Computed values

NaSrBi [P-62m], (10-10) surface, 14.4 Å film | DFT-HSE06 | calculated lowest direct bandgap: 0.667 eV
ordered W0.5Mo0.5S0.5Se1.5 [P21/m, no. 11], two-dimensional crystal, 4 layers | optB86b-vdW | calculated lowest direct bandgap: 1.405 eV
K1 Li1 S1 [P63/mmc, no. 194] | DFT-r2SCAN | calculated lowest direct bandgap: 3.363 eV
(110) Hf1 O2 surface [Pca21, no. 29], 3.6 Å film | DFT-HSE06 | calculated lowest direct bandgap: 5.731 eV [expt.: bulk Hf1 O2 (monoclinic, P21/c): smallest direct gap = 5.61 eV (powder, 300 K, diffuse reflectance)]
(100) Br4 Cs2 I2 Sn1 surface [I4/mmm, no. 139], 11.9 Å film | HSE12 | calculated lowest direct bandgap: 2.518 eV [expt.: Br4 Cs2 I2 Sn1 (alloy, Fm-3m): optical gap = 1.63 eV (film, UV-vis-NIR absorption edge)]
ordered In0.2Ga0.2Al0.6As [Cm, no. 8] | DFT-r2SCAN | calculated lowest direct bandgap: 1.616 eV
YGaF6 [Fm-3m], (001) surface, 8.1 Å film | HISS | calculated lowest direct bandgap: 8.630 eV
ScCuSe2 [C2/m], (001) surface, 11.7 Å film | DFT (LDA) | calculated lowest direct bandgap: 0.756 eV
Sr2HgAsSb [Cmc21], (100) surface, 9.2 Å film | DFT-HSE06 | calculated lowest direct bandgap: 1.679 eV
(110) Cu1 Mg1 P1 surface [F-43m, no. 216], 10.2 Å film | DFT-HSE06 | calculated lowest direct bandgap: 1.100 eV
(11-20) Al3 Rh1 S6 surface [R-3, no. 148], 12.0 Å film | DFT-HSE06 | calculated lowest direct bandgap: 1.657 eV
Ge1 Se1 Te3 Zr1 [Cmc21, no. 36], two-dimensional crystal, 2 layers | HSE06+D3 | calculated lowest direct bandgap: 1.421 eV
(100) ordered Cd0.8Hg0.2S0.8Te0.2 surface [Imm2, no. 44], 8.5 Å film | DFT-HSE06 | calculated lowest direct bandgap: 1.636 eV
CaZnP [C2/m] | DFT-HSE06 | calculated lowest direct bandgap: 1.260 eV
(010) C1 Ge2 Si5 surface [Cm, no. 8], 5.5 Å film | HSEsol (remark: doubtful: the cells may differ in a second way, such as a distortion that only some of them made, so their differences needn't come from the stated change) | calculated lowest direct bandgap: 0.474 eV
(100) N2 O1 Ta1 Y1 surface [Pnma, no. 62], 11.4 Å film | DFT-PBEsol | calculated lowest direct bandgap: 2.077 eV [expt.: bulk N2 O1 Ta1 Y1 (alloy, Pnma): band gap = 2.1 eV (diffuse reflectance)]
(11-20) ordered Hg0.25Zn0.75Se surface [P3m1, no. 156], 4.1 Å film | N12 | calculated lowest direct bandgap: 2.353 eV
Cd5OS4 [I-4m2], (100) surface, 8.1 Å film | r2SCAN+D3(BJ) (remark: doubtful: the cells may differ in a second way, such as a distortion that only some of them made, so their differences needn't come from the stated change) | calculated lowest direct bandgap: 1.617 eV
(11-20) ordered Cs0.5K0.5CdP surface [P-3m1, no. 164], 4.4 Å film | DFT (LDA) | calculated lowest direct bandgap: 1.005 eV
ZnTa2O6 [P42/mnm], (001) surface, 9.2 Å film | DFT-HSE06 | calculated lowest direct bandgap: 4.653 eV [expt.: bulk ZnTa2O6 (Pbcn): band gap = 4.36 eV]
Ga1 S2 Sb1 Te1 [Cc, no. 9] | DFT-HSE06 | calculated lowest direct bandgap: 1.802 eV | hole effective mass mh* harmonically averaged over directions: 0.365 mₑ
Ca3InN3 [Cmcm], (001) surface, 5.0 Å film | HISS | calculated lowest direct bandgap: 1.681 eV
NaMoO3F [P21/m], (010) surface, 7.4 Å film | HSE06@PBE | calculated lowest direct bandgap: 5.149 eV
(11-20) Br6 Hg1 Rb1 Sc1 surface [P312, no. 149], 3.5 Å film | DFT-r2SCAN | calculated lowest direct bandgap: 3.532 eV